| Formula | System | Method | Remark | Maximum zone-center phonon frequency (no LO-TO splitting) [cm⁻¹] | measured |
|---|---|---|---|---|---|
| cubic NiO | under 5 GPa | MACE-MPA-0 (machine-learned potential) | without LO-TO splitting | 293 | NiO (Fm-3m): highest zone-centre phonon = 399 cm⁻¹ (at room temperature, by infrared reflectivity, on a single crystal) |